Simulation summary

CsMnFeSe₃ (No. 40)
functional: r2SCAN+rVV10
energy of formation: -0.91 eV/atom

ScNiB₂ (No. 62), spin-restricted
functional: DFT (r2SCAN)
energy of formation: -0.64 eV/atom

CuFe2O4 (Cm)
functional: DFT (r2SCAN)
energy of formation: -1.37 eV/atom
lab value: CuFe2O4 (phase not stated): formation enthalpy = -966.5 kJ/mol (298 K)

TlPF₆ (thallium hexafluorophosphate) (No. 225)
functional: DFT (r2SCAN)
energy of formation: -2.66 eV/atom

LaOs₃B₂ (No. 191), spin-restricted
functional: DFT (r2SCAN)
energy of formation: -0.29 eV/atom

Nb3Re2RuGe3 (Ima2)
functional: DFT (r2SCAN)
energy of formation: -0.36 eV/atom

Co₂Ni₂PtBe (No. 123)
functional: DFT (r2SCAN)
energy of formation: -0.15 eV/atom

LuCu₅S₄ (No. 10)
functional: DFT (r2SCAN)
energy of formation: -0.72 eV/atom

LaNiO₃ (No. 62)
functional: DFT (r2SCAN)
energy of formation: -2.49 eV/atom

TiMn₆Ga₂Ge₄ (No. 191)
functional: DFT (r2SCAN)
energy of formation: -0.20 eV/atom

Ag₂S (silver sulfide) (No. 227)
functional: r2SCAN+rVV10
energy of formation: -0.10 eV/atom
lab value: Ag2S (α): formation enthalpy = -33 kJ/mol (298.15 K)

AgNbO₃ (silver niobate) (No. 108)
functional: DFT (r2SCAN)
energy of formation: -2.07 eV/atom

K₅CoO₂Te (No. 123)
functional: r2SCAN+rVV10
energy of formation: -1.26 eV/atom

V₄Cr₂C₃H₃ (No. 12)
functional: DFT (r2SCAN)
energy of formation: -0.32 eV/atom

GdLuNi₄ (No. 216)
functional: DFT (r2SCAN)
energy of formation: -0.39 eV/atom

perovskite LiEuH₃
functional: r2SCAN+rVV10
energy of formation: -0.63 eV/atom

CsCu₃P₂ (No. 194)
functional: DFT (r2SCAN)
energy of formation: -0.11 eV/atom

NaGaCl₄ (sodium tetrachlorogallate) (No. 19)
functional: r2SCAN+rVV10
energy of formation: -1.69 eV/atom

Fe₂Co₂RhIr₃ (No. 99)
functional: DFT (r2SCAN)
energy of formation: -0.07 eV/atom

NaLiCu2Te2 (P4mm)
functional: hybrid DFT (HSE06)
energy of formation: -0.65 eV/atom

NP-LaPtSn
functional: DFT (PBEsol)
energy of formation: -1.06 eV/atom

Hg₂P₂Se₆ (No. 148)
functional: r2SCAN+rVV10
energy of formation: -0.18 eV/atom

GdB₉ (No. 164)
functional: DFT (r2SCAN)
energy of formation: -0.33 eV/atom

LaRhGe3 (I4mm)
functional: DFT (r2SCAN)
energy of formation: -0.80 eV/atom

NaClO4 (F-43m)
functional: PBE0
energy of formation: -0.44 eV/atom
lab value: NaClO4 (Cmcm): formation enthalpy = -383.3 kJ/mol (298 K)

Mo3PoTe5 (P3), no spin
functional: r2SCAN+D4
energy of formation: -0.17 eV/atom

LiAg₂VO₄ (No. 43)
functional: DFT (r2SCAN)
energy of formation: -1.59 eV/atom

LaPtBe (No. 109)
functional: DFT (r2SCAN)
energy of formation: -0.81 eV/atom

CsCl-type PdIn
functional: DFT (r2SCAN)
energy of formation: -0.57 eV/atom
lab value: formation enthalpy = -122.8 kJ/mol (powder, 320 K, liquid-tin solution calorimetry)

Tl₂MoSe₄ (No. 62)
functional: r2SCAN+rVV10
energy of formation: -0.44 eV/atom

AgV₃Se₆ (No. 162), spin-restricted
functional: r2SCAN+rVV10
energy of formation: -0.66 eV/atom

RbCoMnS₃ (No. 20)
functional: DFT (r2SCAN)
energy of formation: -0.94 eV/atom